DFT results

r2SCAN run on monoclinic NaCaBe2(BO3)2F in Cc, monoclinic finished: bulk modulus = 80 GPa
r2SCAN run on rhombohedral Y2FeAl3 in R-3m, rhombohedral finished: E_f = -0.43 eV/atom
r2SCAN run on monoclinic Na2ZnSn3 in Cm, monoclinic finished: E_f = -0.18 eV/atom
r2SCAN run on orthorhombic ScCoGe3 in Cmmm, orthorhombic, (131) facet, nonmagnetic calculation finished: work function = 4.25 eV
r2SCAN run on cubic PtAsP in P213, cubic finished: total magnetic moment per atom = 0.00 Bohr magnetons per atom
r2SCAN run on rhombohedral Na2ZrTeO6 in R-3, rhombohedral finished: E_f = -2.24 eV/atom
r2SCAN run on orthorhombic Ti4Mn3Pt in Pmmm, orthorhombic, (001) facet finished: specific surface energy = 1.84 J m-2
r2SCAN run on monoclinic Cu2CdGeTe3Se in Cm, monoclinic finished: density ρ = 5.91 g cm⁻³, energy relative to competing phases = 23 meV atom⁻¹, cohesive energy per atom = 3.03 eV/atom
PBEsol against the same mixture relaxed again run on monoclinic SbSe2 in C2/m, monoclinic, compare: mixture finished: PBEsol energy relative to the mixture of competing phases = 3 meV atom⁻¹
r²SCAN+rVV10 run on monoclinic ordered AgTe0.5S1.5 in Cc, monoclinic finished: G-modulus = 12 GPa, E-modulus = 32 GPa
derived from the RPA on the volume (on r²SCAN's orbitals) run on CaSO4·2H2O in C2/c finished: mass density ρ within the random phase approximation (RPA) = 2.338 g cm⁻³; vs experimental value: density 2.3 g/cm³ (selenite (gypsum), 290 K)
r2SCAN run on monoclinic SrCaYRuO6 in Pc, monoclinic finished: maximum local magnetic moment = 1.60 μB, saturation magnetisation μ_0M_s = 0.00 T, E(lowest non-FM order) − E(FM) = -29 meV per magnetic atom
r²SCAN+U, by a search for non-collinear orders run on trigonal Bi2FeO6 in P321, trigonal finished: net magnetic moment (non-collinear calculation) = 4.49 μB per formula unit
r2SCAN run on rhombohedral BaThSb2 in R-3m, rhombohedral finished: total magnetic moment per atom = 0.00 Bohr magnetons per atom
r²SCAN, Reuss's bound at 300 K run on orthorhombic Y2GeP in Cmcm, orthorhombic finished: bulk modulus in the Reuss approximation at T = 300 K from the r2SCAN meta-GGA = 81.9 GPa
PBEsol run on AgAlSnTe4 in I-4 finished: G-modulus = 15 GPa, E-modulus = 38 GPa
r²SCAN+DMFT at 600 K with a fixed double counting run on tetragonal Fe5Pt4 in I4/mmm, tetragonal finished: smaller of the magnetic-ion shares of the valence and conduction band edge states in DMFT, taken as 0 when no gap exists or a wide band sets it = 0.00 %, DMFT average long-lived local moment per Fe atom = 2.24 μB
HSE06 run on ilmenite FeTiO3 finished: atomic volume = 10.5 Å³/atom; vs experimental value: volume 10.53 Å³/atom (diffraction)
r2SCAN run on cubic ordered Hf0.75Zr0.25C in Pm-3m, cubic finished: bulk modulus = 242 GPa
r2SCAN run on monoclinic VMoF6 in C2/m, monoclinic finished: density ρ = 3.85 g cm⁻³, energy relative to competing phases = 10 meV atom⁻¹, cohesive energy per atom = 4.87 eV/atom
HSE06 run on K2Ga3 in I4/mmm finished: calculated bandgap = 0.71 eV
r²SCAN+D4 run on triclinic C20H19O4NS in P1, triclinic finished: bulk modulus = 11 GPa
r²SCAN+U run on MgFeGe2O6 in C2/c finished: E_f = -2.10 eV/atom
r2SCAN run on tetragonal ordered K0.5Li0.5F in P4/nmm, tetragonal finished: atomic volume = 13.1 Å³/atom